{"formula": "tetragonal nickel gallium selenide (NiGa2Se4)", "sg": "#111", "xc": "PET-OMat-S (machine-learned potential)", "volume [Å³ per atom]": 23.9}
{"formula": "tetragonal magnesium beryllium zinc selenide (Mg2BeZnSe4)", "sg": "#121", "xc": "HSE", "volume [Å³ per atom]": 23.0}
{"formula": "monoclinic Cd2Mg4SOTe4", "sg": "#5", "xc": "LDA", "remark": "doubtful", "hole mass (harmonic mean over directions) [m_e]": 0.312}
{"formula": "monoclinic Rb2HfCl2Br4", "sg": "#12", "xc": "GGA-PBEsol", "mean electronic relative permittivity": 3.313, "long-wavelength refractive index (mean over directions)": 1.820}
{"formula": "B2 CoHf", "xc": "HSE", "volume [Å³ per atom]": 16.5, "measured": "volume 15.84 Å³/atom (diffraction)"}
{"formula": "rhombohedral sodium rhodium oxide (NaRhO2)", "sg": "#160", "xc": "PET-OMat-S (machine-learned potential)", "mean lattice thermal conductivity at 300 K [W/(m K)]": 22.26, "lattice thermal conductivity across the c axis at 300 K [W/(m K)]": 30.09, "lattice thermal conductivity along the c axis at 300 K [W/(m K)]": 6.608, "mean lattice thermal conductivity at 300 K with a single isotope of each element [W/(m K)]": 22.28}
{"formula": "RbK2WS4", "sg": "I-42m", "xc": "HSE", "volume [Å³ per atom]": 30.4}
{"formula": "orthorhombic Nb3Al5 intermetallic", "sg": "#47", "xc": "GGA-PBEsol", "elastic Debye temperature [K]": 488.1}
{"formula": "orthorhombic CaPd2Al intermetallic", "sg": "#59", "xc": "r2SCAN+rVV10", "remark": "doubtful", "density of states within about 0.2 eV of the Fermi level [states/eV per atom]": 0.341}
{"formula": "orthorhombic ordered ZrTaSi0.5Ge0.5", "sg": "#63", "xc": "GGA-PBEsol", "remark": "doubtful: it relaxed to a cell whose proportions differ from the given one's by over 8%", "formation energy [eV per atom]": -0.74}
{"formula": "PtRhCu2", "sg": "Fm-3m", "xc": "MACE-MPA-0 (machine-learned potential)", "bulk modulus [GPa]": 178}
{"formula": "Sr2CN2F2", "sg": "P-3m1", "case": "+1% uniaxial strain along [1-100]", "xc": "SevenNet-l3i5 (machine-learned potential)", "energy relative to the unstrained cell [meV/atom]": 0.353, "uniaxial stress, positive in tension [GPa]": 0.653}
{"formula": "Ca2Al2S2Se3", "sg": "P-3m1", "xc": "LDA", "elastic constant C33 [GPa]": 52.27, "elastic constant C44 [GPa]": 14.02, "Poisson's ratio (Hill average)": 0.280}
{"formula": "tetragonal CoIrNi2Cu8 intermetallic", "sg": "#139", "xc": "PBEsol+SOC", "calculated band gap [eV]": 0.00}
{"formula": "Mg2LaSi2", "sg": "P4/mmm", "xc": "GGA-PBEsol", "remark": "doubtful", "Drude plasma energy (along c) [eV]": 2.879, "resistivity times mean free path, ρλ (along c) [10⁻¹⁶ Ω m²]": 36.58}
{"formula": "GaAl2As3", "sg": "Imm2", "xc": "HLE17", "calculated smallest direct gap [eV]": 1.743}